rev-vdW-DF2 predicts that ordered Hf0.5Ti0.5Br1.5Cl1.5 [P-31m, #162] (SL with (m, n) = (2, 2)) (remark: doubtful: differences from other cells or methods may come from unequal k-meshes, smearings or other settings) has a magnetic moment per atom of 0.04 μB/atom.
DFT (PBEsol) gives AgRuRh2Co2 [Pmm2, #25] (SL with (m, n) = (1, 1)) a magnetic moment per atom of 0.71 μB/atom.
DFT (PBEsol) predicts that quaternary Heusler MnFeCoGa [F-43m, #216] (SL with (m, n) = (1, 1)) has a magnetic moment per atom of 0.76 μB/atom. As measured, MnFeCoGa (F-43m) has a saturation moment per atom of 0.8 μB (5 K, SQUID magnetometry).
DFT (PBEsol) gives Mg4CoCu3 [P4/mmm, #123] a magnetic moment per atom of 0.11 μB/atom.
HISS gives Au2MnRhS4 [P2/c, #13] (SL with (m, n) = (2, 2)) (remark: doubtful: the cell isn't fully relaxed) a magnetic moment per atom of 0.50 μB/atom.
r2SCAN meta-GGA predicts that MnCo3Ga2 [Cmmm, #65] has a magnetic moment per atom of 0.89 μB/atom.
DFT (PBEsol) predicts that CaCoAuSiGe [P-4m2, #115] (SL with (m, n) = (4, 4)) has a magnetic moment per atom of 0.23 μB/atom.
HSE06 hybrid DFT predicts that CoPt2NiAl4 [Pmmm, #47] has a magnetic moment per atom of 0.21 μB/atom.
BEEF-vdW gives Hf8VMo [P2/m, #10] (SL with (m, n) = (1, 1)) a magnetic moment per atom of 0.19 μB/atom.
r2SCAN meta-GGA predicts that FePd2Cu [P4/mmm] has a magnetic moment per atom of 0.96 μB/atom.
PBEsol+SOC gives NpAlGa [P6/mmm, #191] (SL with (m, n) = (1, 1)) a magnetic moment per atom of 1.02 μB/atom.
HISS predicts that FeCo4ZnGa2 [P4/mmm, #123] has a magnetic moment per atom of 1.14 μB/atom.
HSE06 hybrid DFT predicts that Yb2Eu2Bi2O [I4/mmm, #139] (SL with (m, n) = (1, 1)) (remark: 4f moments left out) has a magnetic moment per atom of 2.00 μB/atom.
LDA (VWN) predicts that Fe6AlGa [P4/mmm] (1 + 1 superlattice) has a magnetic moment per atom of 1.40 μB/atom.
r2SCAN meta-GGA gives CoRuNiAl [P4/nmm, #129] (SL with (m, n) = (1, 1)) a magnetic moment per atom of 0.57 μB/atom.
DFT-LDA gives Ti4CrWAl4 [P4/m, #83] a magnetic moment per atom of 0.27 μB/atom.
MS1 predicts that ZrMnGaC [P-6m2, #187] has a magnetic moment per atom of 0.36 μB/atom.
r2SCAN meta-GGA predicts that CrMnAsP [Pm, #6] (SL with (m, n) = (1, 1)) has a magnetic moment per atom of 0.78 μB/atom.
r2SCAN meta-GGA gives Mn2FePb3 [Cmmm] a magnetic moment per atom of 1.47 μB/atom.
TM predicts that ZrMnCoPb [F-43m] (remark: not the ground state; doubtful: the cells may be in different spin or electronic states, so their differences needn't come from the stated change) has a magnetic moment per atom of 1.06 μB/atom.
WC gives Ni2Au [P-3m1] a magnetic moment per atom of 0.40 μB/atom.
HSE06 hybrid DFT predicts that ordered MnRhCoAl0.5Ga0.5 [P-4m2, #115] (SL with (m, n) = (2, 2)) has a magnetic moment per atom of 1.27 μB/atom.
DFT (PBEsol) predicts that Mn2VSi [F-43m, #216] (remark: doubtful) has a magnetic moment per atom of 0.25 μB/atom.
PBEsol+SOC predicts that a sheet of Mn2Ga2Se5 (remark: not the ground state) has a magnetic moment per atom of 1.05 μB/atom.